With DFT (PBE), we obtain for Sn4Se5S3 in Cm a calculated band gap of 0.41 eV.
Calculations on a neutral Sc-on-Se antisite (next to 2 Sc and 2 Zr) in Sc2ZrAs2Se2 in Pmmm (28-atom cell, from the pure elements) with DFT (LDA) yield a defect formation energy of -0.92 eV.
Calculations on Co3Ir in Pm-3m with DFT (LDA) (remark: doubtful: it includes the strain energy of another functional's geometry) yield an energy of formation of 0.05 eV per atom.
With DFT (PBEsol), we obtain for the point defect Fe_Ru in intermetallic ThRu2 in I41/amd (+1% biaxial strain in the (001) plane, 1/16 doping) a density of states within about 0.4 eV of the Fermi level of 1.121 states/eV per atom, a spin polarisation near the Fermi level of -2.78 %, a net spin moment of the cell of 2.516 μB and a largest spin moment on one atom of 2.171 μB.
Calculations on a sheet of ZrSSe with HSE06@PBE yield a calculated band gap of 1.57 eV.
With DFT (PBE), we obtain for the (100) surface plane of IrNiGe2 (iridium nickel germanide) in Pmn21 (3.6-Å-thick slab) a density of states within about 0.2 eV of the Fermi level of 0.743 states/eV per atom.
With DFT (PBE), we obtain for the (010) surface of LaTaO4 in Cmc21 (15.0 Å film) a mean distance to the nearest neighbour of 2.035 Å, a distance between the film's outermost nuclei of 13.22 Å and a shortest distance between two atoms of 1.881 Å.
With DFT (PBEsol), we obtain for the (100) surface plane of LaSi2NbO8 in I-4m2 (10.3-Å-thick slab) an electron affinity of 4.46 eV.
With DFT (PBE), we obtain for Si2CGe in P3m1 a lattice constant a of 3.462 Å and a lattice constant c of 5.954 Å.
Calculations on a nanosheet of Bi4S3Se3 in C2/m (1 monolayer) with SevenNet-0+D3(BJ) (machine-learned potential) yield a cleavage energy of 0.36 J/m².
Calculations on the neutral point defect Ni_Al (next to 6 Al, 2 Rh and 6 Ru) in intermetallic Ru2RhNiAl4 in Pmm2 (periodic cell with 32 atoms) with DFT (r2SCAN) yield a mean outward shift of the defect site's first shell of neighbours of -0.015 Å and a largest shift of a host atom of 0.036 Å.
With PBE+U, we obtain for TiGe2O6 in C2 (remark: doubtful) a hole mass (harmonic mean over directions) of 4.164 m_e.
Calculations on the (010) surface of ScInN2 in C2/m (6.5 Å film) with DFT (PBE) yield an ionization potential of 4.35 eV.
With DFT (PBEsol), we obtain for intermetallic PdIr3Co12 in P-6m2 an energy of formation of 0.09 eV per atom.
With DFT (r2SCAN), we obtain for the (110) surface plane of intermetallic AuInSn2 in P4/mmm (4.8-Å-thick slab) (remark: doubtful) a density of states within about 0.2 eV of the Fermi level of 0.477 states/eV per atom.
Calculations on TiWTe8 (titanium tungsten telluride) in P422 with DFT (PBEsol) yield a lattice constant a of 6.409 Å, a lattice constant c of 6.756 Å, a density of 7.494 g/cm³, a mean distance to the nearest neighbour of 2.811 Å and a shortest distance between two atoms of 2.807 Å.
In experiments on bulk YNbO4 (C2/c), the band gap is 4.4 eV (transmittance). Calculations on the (001) surface plane of YNbO4 (yttrium niobium oxide) in P2/c (10.5-Å-thick slab) with WC yield a calculated band gap of 3.47 eV.
With DFT (r2SCAN), we obtain for spinel ZnIn2O4 in Fd-3m (remark: doubtful: two programs disagree under PBEsol) a hole mass (harmonic mean over directions) of 1.669 m_e.
Calculations on the (100) surface plane of YSc2In2N5 (yttrium scandium indium nitride) in C2/m (9.4-Å-thick slab) with DFT (r2SCAN) yield a work function of 5.07 eV.
Calculations on the neutral point defect V_O (next to 2 Hf) in ZrHfO4 (zirconium hafnium oxide) in P-4m2 (+1% biaxial (001) strain, 24-atom supercell, elemental reference states) with DFT (PBEsol) (remark: doubtful) yield a defect formation energy of 6.32 eV.
With DFT (PBEsol), we obtain for MgZnW2O8 (magnesium zinc tungsten oxide) in P2 a calculated widest gap near the Fermi level of 2.983 eV and a calculated gap between filled and empty levels of 2.983 eV.
Calculations on the point defect Al_Sn in intermetallic Rh2Sn in Pnma (substitution level 1/8) with DFT (PBEsol) yield a density of states within about 0.4 eV of the Fermi level of 0.730 states/eV per atom.
Calculations on the neutral point defect V_S in Ga4Te3S in P3m1 (periodic cell with 32 atoms) with PBE+D3(BJ) yield a mean outward shift of the defect site's first shell of neighbours of -0.035 Å and a largest shift of a host atom of 0.075 Å.
Calculations on the (11-20) surface plane of HfMoN2 (hafnium molybdenum nitride) in P-6m2 (5.9-Å-thick slab) with vdW-DF-C09 yield a calculated band gap of 0.00 eV.